Simulation summary

1. matlockite-type strontium chloride fluoride: DFT (r2SCAN) κ_L along a at room temperature (BTE, r2SCAN) 3.87 W m-1 K-1, lattice thermal conductivity along the b axis at room temperature (BTE, r2SCAN) 3.87 W m-1 K-1, c-axis phonon thermal conductivity κ_ph at room temperature (Boltzmann transport equation, r²SCAN meta-GGA) 2.08 W m-1 K-1, phonon mean free path at which the normalized cumulative κ_L reaches 0.5 (BTE with r2SCAN, T = 300 K) 8.7 nm, average lattice thermal conductivity κ_L at room temperature without isotope scattering (Boltzmann transport equation, r2SCAN) 3.30 W m-1 K-1, four-phonon scattering fraction for heat-carrying modes at room temperature from the Boltzmann transport equation with r2SCAN 9.9 %
2. Ba2AsBr [R-3m, no. 166]: DFT (r2SCAN) κ_L along a at room temperature (BTE, r2SCAN) 2.32 W m-1 K-1, lattice thermal conductivity along the b axis at room temperature (BTE, r2SCAN) 2.32 W m-1 K-1, c-axis phonon thermal conductivity κ_ph at room temperature (Boltzmann transport equation, r²SCAN meta-GGA) 1.00 W m-1 K-1, phonon mean free path at which the normalized cumulative κ_L reaches 0.5 (BTE with r2SCAN, T = 300 K) 16.2 nm, average lattice thermal conductivity κ_L at room temperature without isotope scattering (Boltzmann transport equation, r2SCAN) 1.89 W m-1 K-1, four-phonon scattering fraction for heat-carrying modes at room temperature from the Boltzmann transport equation with r2SCAN 23.8 %
3. dolomite-type MgSn(BO3)2: DFT (r2SCAN) κ_L along a at room temperature (BTE, r2SCAN) 17.69 W m-1 K-1, lattice thermal conductivity along the b axis at room temperature (BTE, r2SCAN) 17.69 W m-1 K-1, c-axis phonon thermal conductivity κ_ph at room temperature (Boltzmann transport equation, r²SCAN meta-GGA) 12.18 W m-1 K-1, phonon mean free path at which the normalized cumulative κ_L reaches 0.5 (BTE with r2SCAN, T = 300 K) 58.7 nm, average lattice thermal conductivity κ_L at room temperature without isotope scattering (Boltzmann transport equation, r2SCAN) 16.60 W m-1 K-1, four-phonon scattering fraction for heat-carrying modes at room temperature from the Boltzmann transport equation with r2SCAN 3.0 %
4. stannite-type CuZn2InSe4: DFT (r2SCAN) κ_L along a at room temperature (BTE, r2SCAN) 8.26 W m-1 K-1, lattice thermal conductivity along the b axis at room temperature (BTE, r2SCAN) 8.26 W m-1 K-1, c-axis phonon thermal conductivity κ_ph at room temperature (Boltzmann transport equation, r²SCAN meta-GGA) 8.28 W m-1 K-1, phonon mean free path at which the normalized cumulative κ_L reaches 0.5 (BTE with r2SCAN, T = 300 K) 120.3 nm, average lattice thermal conductivity κ_L at room temperature without isotope scattering (Boltzmann transport equation, r2SCAN) 8.38 W m-1 K-1, four-phonon scattering fraction for heat-carrying modes at room temperature from the Boltzmann transport equation with r2SCAN 14.3 %
5. MgZn2(AsO4)2 [P21/c, no. 14]: DFT (r2SCAN) κ_L along a at room temperature (BTE, r2SCAN) 2.72 W m-1 K-1, lattice thermal conductivity along the b axis at room temperature (BTE, r2SCAN) 1.78 W m-1 K-1, c-axis phonon thermal conductivity κ_ph at room temperature (Boltzmann transport equation, r²SCAN meta-GGA) 2.13 W m-1 K-1, phonon mean free path at which the normalized cumulative κ_L reaches 0.5 (BTE with r2SCAN, T = 300 K) 14.4 nm, average lattice thermal conductivity κ_L at room temperature without isotope scattering (Boltzmann transport equation, r2SCAN) 2.18 W m-1 K-1, four-phonon scattering fraction for heat-carrying modes at room temperature from the Boltzmann transport equation with r2SCAN 14.5 %
6. scandium orthoaluminate [P63cm, no. 185]: DFT (r2SCAN) κ_L along a at room temperature (BTE, r2SCAN) 17.29 W m-1 K-1, lattice thermal conductivity along the b axis at room temperature (BTE, r2SCAN) 17.29 W m-1 K-1, c-axis phonon thermal conductivity κ_ph at room temperature (Boltzmann transport equation, r²SCAN meta-GGA) 18.08 W m-1 K-1, phonon mean free path at which the normalized cumulative κ_L reaches 0.5 (BTE with r2SCAN, T = 300 K) 65.2 nm, average lattice thermal conductivity κ_L at room temperature without isotope scattering (Boltzmann transport equation, r2SCAN) 17.75 W m-1 K-1, four-phonon scattering fraction for heat-carrying modes at room temperature from the Boltzmann transport equation with r2SCAN 3.4 %
7. ScGa3N4 [Cm, no. 8]: DFT (r2SCAN) κ_L along a at room temperature (BTE, r2SCAN) 60.91 W m-1 K-1, lattice thermal conductivity along the b axis at room temperature (BTE, r2SCAN) 81.43 W m-1 K-1, c-axis phonon thermal conductivity κ_ph at room temperature (Boltzmann transport equation, r²SCAN meta-GGA) 58.17 W m-1 K-1, phonon mean free path at which the normalized cumulative κ_L reaches 0.5 (BTE with r2SCAN, T = 300 K) 157.0 nm, average lattice thermal conductivity κ_L at room temperature without isotope scattering (Boltzmann transport equation, r2SCAN) 69.70 W m-1 K-1, four-phonon scattering fraction for heat-carrying modes at room temperature from the Boltzmann transport equation with r2SCAN 3.0 %
8. BaW2O4(PO4)2 [P21/c, no. 14]: DFT (r2SCAN) κ_L along a at room temperature (BTE, r2SCAN) 4.38 W m-1 K-1, lattice thermal conductivity along the b axis at room temperature (BTE, r2SCAN) 2.09 W m-1 K-1, c-axis phonon thermal conductivity κ_ph at room temperature (Boltzmann transport equation, r²SCAN meta-GGA) 2.31 W m-1 K-1, phonon mean free path at which the normalized cumulative κ_L reaches 0.5 (BTE with r2SCAN, T = 300 K) 19.4 nm, average lattice thermal conductivity κ_L at room temperature without isotope scattering (Boltzmann transport equation, r2SCAN) 2.91 W m-1 K-1, four-phonon scattering fraction for heat-carrying modes at room temperature from the Boltzmann transport equation with r2SCAN 10.8 %
9. KYGeS4 [P21]: DFT (r2SCAN) κ_L along a at room temperature (BTE, r2SCAN) 1.33 W m-1 K-1, lattice thermal conductivity along the b axis at room temperature (BTE, r2SCAN) 1.14 W m-1 K-1, c-axis phonon thermal conductivity κ_ph at room temperature (Boltzmann transport equation, r²SCAN meta-GGA) 0.53 W m-1 K-1, phonon mean free path at which the normalized cumulative κ_L reaches 0.5 (BTE with r2SCAN, T = 300 K) 13.4 nm, average lattice thermal conductivity κ_L at room temperature without isotope scattering (Boltzmann transport equation, r2SCAN) 0.98 W m-1 K-1, four-phonon scattering fraction for heat-carrying modes at room temperature from the Boltzmann transport equation with r2SCAN 13.9 %
10. Al5O6(BO3) [Cmc21]: DFT (r2SCAN) κ_L along a at room temperature (BTE, r2SCAN) 11.32 W m-1 K-1, lattice thermal conductivity along the b axis at room temperature (BTE, r2SCAN) 6.95 W m-1 K-1, c-axis phonon thermal conductivity κ_ph at room temperature (Boltzmann transport equation, r²SCAN meta-GGA) 9.53 W m-1 K-1, phonon mean free path at which the normalized cumulative κ_L reaches 0.5 (BTE with r2SCAN, T = 300 K) 64.6 nm, average lattice thermal conductivity κ_L at room temperature without isotope scattering (Boltzmann transport equation, r2SCAN) 9.29 W m-1 K-1, four-phonon scattering fraction for heat-carrying modes at room temperature from the Boltzmann transport equation with r2SCAN 11.4 % [observed: thermal conductivity = 4.96 W/(m K) (ceramic, 298 K, 99% dense)]
11. CsKTe [P4/nmm]: r2SCAN+rVV10 κ_L along a at room temperature (BTE, r2SCAN) 0.96 W m-1 K-1, lattice thermal conductivity along the b axis at room temperature (BTE, r2SCAN) 0.96 W m-1 K-1, c-axis phonon thermal conductivity κ_ph at room temperature (Boltzmann transport equation, r²SCAN meta-GGA) 0.76 W m-1 K-1, phonon mean free path at which the normalized cumulative κ_L reaches 0.5 (BTE with r2SCAN, T = 300 K) 9.0 nm, average lattice thermal conductivity κ_L at room temperature without isotope scattering (Boltzmann transport equation, r2SCAN) 0.90 W m-1 K-1, four-phonon scattering fraction for heat-carrying modes at room temperature from the Boltzmann transport equation with r2SCAN 24.0 %
12. BaSnP [P4/nmm]: DFT (r2SCAN) (remark: without scattering by electrons; metallic, and in good metals electrons carry most of the heat; the lattice part leaves out scattering by electrons, so may be too high) κ_L along a at room temperature (BTE, r2SCAN) 0.84 W m-1 K-1, lattice thermal conductivity along the b axis at room temperature (BTE, r2SCAN) 0.84 W m-1 K-1, c-axis phonon thermal conductivity κ_ph at room temperature (Boltzmann transport equation, r²SCAN meta-GGA) 1.05 W m-1 K-1, average lattice thermal conductivity κ_L at room temperature without isotope scattering (Boltzmann transport equation, r2SCAN) 0.92 W m-1 K-1, largest principal value of the r2SCAN BTE lattice thermal conductivity tensor at room temperature 1.05 W m-1 K-1
13. KV3O7 [C2/m, no. 12]: DFT (r2SCAN) (remark: without scattering by spins) κ_L along a at room temperature (BTE, r2SCAN) 2.55 W m-1 K-1, lattice thermal conductivity along the b axis at room temperature (BTE, r2SCAN) 4.13 W m-1 K-1, c-axis phonon thermal conductivity κ_ph at room temperature (Boltzmann transport equation, r²SCAN meta-GGA) 1.42 W m-1 K-1, average lattice thermal conductivity κ_L at room temperature without isotope scattering (Boltzmann transport equation, r2SCAN) 2.55 W m-1 K-1, largest principal value of the r2SCAN BTE lattice thermal conductivity tensor at room temperature 4.13 W m-1 K-1
14. zinc orthosilicate-III: DFT (r2SCAN) κ_L along a at room temperature (BTE, r2SCAN) 8.80 W m-1 K-1, lattice thermal conductivity along the b axis at room temperature (BTE, r2SCAN) 12.74 W m-1 K-1, c-axis phonon thermal conductivity κ_ph at room temperature (Boltzmann transport equation, r²SCAN meta-GGA) 12.70 W m-1 K-1, phonon mean free path at which the normalized cumulative κ_L reaches 0.5 (BTE with r2SCAN, T = 300 K) 112.5 nm, average lattice thermal conductivity κ_L at room temperature without isotope scattering (Boltzmann transport equation, r2SCAN) 11.71 W m-1 K-1, four-phonon scattering fraction for heat-carrying modes at room temperature from the Boltzmann transport equation with r2SCAN 9.0 %
15. Cu2CdGeTe2S2 [C2, no. 5]: r2SCAN+rVV10 κ_L along a at room temperature (BTE, r2SCAN) 3.76 W m-1 K-1, lattice thermal conductivity along the b axis at room temperature (BTE, r2SCAN) 3.88 W m-1 K-1, c-axis phonon thermal conductivity κ_ph at room temperature (Boltzmann transport equation, r²SCAN meta-GGA) 3.92 W m-1 K-1, phonon mean free path at which the normalized cumulative κ_L reaches 0.5 (BTE with r2SCAN, T = 300 K) 119.6 nm, average lattice thermal conductivity κ_L at room temperature without isotope scattering (Boltzmann transport equation, r2SCAN) 3.83 W m-1 K-1, four-phonon scattering fraction for heat-carrying modes at room temperature from the Boltzmann transport equation with r2SCAN 15.0 %
16. lithium orthogermanate [Cmcm, no. 63]: DFT (r2SCAN) κ_L along a at room temperature (BTE, r2SCAN) 9.93 W m-1 K-1, lattice thermal conductivity along the b axis at room temperature (BTE, r2SCAN) 8.90 W m-1 K-1, c-axis phonon thermal conductivity κ_ph at room temperature (Boltzmann transport equation, r²SCAN meta-GGA) 12.34 W m-1 K-1, phonon mean free path at which the normalized cumulative κ_L reaches 0.5 (BTE with r2SCAN, T = 300 K) 34.4 nm, average lattice thermal conductivity κ_L at room temperature without isotope scattering (Boltzmann transport equation, r2SCAN) 10.58 W m-1 K-1, four-phonon scattering fraction for heat-carrying modes at room temperature from the Boltzmann transport equation with r2SCAN 5.0 %
17. Hf3SiO8 [P-43m]: DFT (r2SCAN) κ_L along a at room temperature (BTE, r2SCAN) 6.52 W m-1 K-1, lattice thermal conductivity along the b axis at room temperature (BTE, r2SCAN) 6.52 W m-1 K-1, c-axis phonon thermal conductivity κ_ph at room temperature (Boltzmann transport equation, r²SCAN meta-GGA) 6.52 W m-1 K-1, phonon mean free path at which the normalized cumulative κ_L reaches 0.5 (BTE with r2SCAN, T = 300 K) 19.9 nm, average lattice thermal conductivity κ_L at room temperature without isotope scattering (Boltzmann transport equation, r2SCAN) 6.54 W m-1 K-1, four-phonon scattering fraction for heat-carrying modes at room temperature from the Boltzmann transport equation with r2SCAN 8.8 %
18. lithium gallium disulfide [Pna21, no. 33]: DFT (r2SCAN) κ_L along a at room temperature (BTE, r2SCAN) 11.68 W m-1 K-1, lattice thermal conductivity along the b axis at room temperature (BTE, r2SCAN) 10.71 W m-1 K-1, c-axis phonon thermal conductivity κ_ph at room temperature (Boltzmann transport equation, r²SCAN meta-GGA) 13.49 W m-1 K-1, phonon mean free path at which the normalized cumulative κ_L reaches 0.5 (BTE with r2SCAN, T = 300 K) 99.6 nm, average lattice thermal conductivity κ_L at room temperature without isotope scattering (Boltzmann transport equation, r2SCAN) 12.23 W m-1 K-1, four-phonon scattering fraction for heat-carrying modes at room temperature from the Boltzmann transport equation with r2SCAN 10.6 % [observed: thermal conductivity = 9.11 W/(m K) (along b, at 296.7 K, by the laser flash method, on a single crystal), thermal conductivity = 10.06 W/(m K) (along c, 296.6 K, laser flash)]
19. zinc-blende GeSi: r2SCAN+rVV10 κ_L along a at room temperature (BTE, r2SCAN) 135.95 W m-1 K-1, lattice thermal conductivity along the b axis at room temperature (BTE, r2SCAN) 135.95 W m-1 K-1, c-axis phonon thermal conductivity κ_ph at room temperature (Boltzmann transport equation, r²SCAN meta-GGA) 135.95 W m-1 K-1, phonon mean free path at which the normalized cumulative κ_L reaches 0.5 (BTE with r2SCAN, T = 300 K) 840.3 nm, average lattice thermal conductivity κ_L at room temperature without isotope scattering (Boltzmann transport equation, r2SCAN) 202.83 W m-1 K-1, four-phonon scattering fraction for heat-carrying modes at room temperature from the Boltzmann transport equation with r2SCAN 12.5 %
20. RaNb8O14 [Pbam, no. 55]: DFT (r2SCAN) κ_L along a at room temperature (BTE, r2SCAN) 5.23 W m-1 K-1, lattice thermal conductivity along the b axis at room temperature (BTE, r2SCAN) 5.76 W m-1 K-1, c-axis phonon thermal conductivity κ_ph at room temperature (Boltzmann transport equation, r²SCAN meta-GGA) 7.30 W m-1 K-1, phonon mean free path at which the normalized cumulative κ_L reaches 0.5 (BTE with r2SCAN, T = 300 K) 69.7 nm, average lattice thermal conductivity κ_L at room temperature without isotope scattering (Boltzmann transport equation, r2SCAN) 6.13 W m-1 K-1, four-phonon scattering fraction for heat-carrying modes at room temperature from the Boltzmann transport equation with r2SCAN 3.1 %
21. 15R-zinc monosulfide: r2SCAN+rVV10 κ_L along a at room temperature (BTE, r2SCAN) 34.90 W m-1 K-1, lattice thermal conductivity along the b axis at room temperature (BTE, r2SCAN) 34.90 W m-1 K-1, c-axis phonon thermal conductivity κ_ph at room temperature (Boltzmann transport equation, r²SCAN meta-GGA) 34.39 W m-1 K-1, phonon mean free path at which the normalized cumulative κ_L reaches 0.5 (BTE with r2SCAN, T = 300 K) 337.1 nm, average lattice thermal conductivity κ_L at room temperature without isotope scattering (Boltzmann transport equation, r2SCAN) 38.90 W m-1 K-1, four-phonon scattering fraction for heat-carrying modes at room temperature from the Boltzmann transport equation with r2SCAN 24.0 % [observed: ZnS (F-43m): thermal conductivity = 27.2 W/(m K) (298 K, multispectral-grade CVD); ZnS (wurtzite, P63mc): thermal conductivity = 27 W/(m K) (in the basal plane)]
22. Ag2InGaTe4 [I-4]: r2SCAN+rVV10 κ_L along a at room temperature (BTE, r2SCAN) 1.45 W m-1 K-1, lattice thermal conductivity along the b axis at room temperature (BTE, r2SCAN) 1.45 W m-1 K-1, c-axis phonon thermal conductivity κ_ph at room temperature (Boltzmann transport equation, r²SCAN meta-GGA) 1.48 W m-1 K-1, phonon mean free path at which the normalized cumulative κ_L reaches 0.5 (BTE with r2SCAN, T = 300 K) 68.7 nm, average lattice thermal conductivity κ_L at room temperature without isotope scattering (Boltzmann transport equation, r2SCAN) 1.47 W m-1 K-1, four-phonon scattering fraction for heat-carrying modes at room temperature from the Boltzmann transport equation with r2SCAN 27.5 %
23. Ca3SiO5 [P63mc]: DFT (r2SCAN) κ_L along a at room temperature (BTE, r2SCAN) 3.54 W m-1 K-1, lattice thermal conductivity along the b axis at room temperature (BTE, r2SCAN) 3.54 W m-1 K-1, c-axis phonon thermal conductivity κ_ph at room temperature (Boltzmann transport equation, r²SCAN meta-GGA) 3.58 W m-1 K-1, phonon mean free path at which the normalized cumulative κ_L reaches 0.5 (BTE with r2SCAN, T = 300 K) 16.3 nm, average lattice thermal conductivity κ_L at room temperature without isotope scattering (Boltzmann transport equation, r2SCAN) 3.58 W m-1 K-1, four-phonon scattering fraction for heat-carrying modes at room temperature from the Boltzmann transport equation with r2SCAN 10.0 %
24. Mg3SeS2 [Cc, no. 9]: DFT (r2SCAN) κ_L along a at room temperature (BTE, r2SCAN) 14.26 W m-1 K-1, lattice thermal conductivity along the b axis at room temperature (BTE, r2SCAN) 12.11 W m-1 K-1, c-axis phonon thermal conductivity κ_ph at room temperature (Boltzmann transport equation, r²SCAN meta-GGA) 14.37 W m-1 K-1, phonon mean free path at which the normalized cumulative κ_L reaches 0.5 (BTE with r2SCAN, T = 300 K) 103.9 nm, average lattice thermal conductivity κ_L at room temperature without isotope scattering (Boltzmann transport equation, r2SCAN) 14.08 W m-1 K-1, four-phonon scattering fraction for heat-carrying modes at room temperature from the Boltzmann transport equation with r2SCAN 8.3 %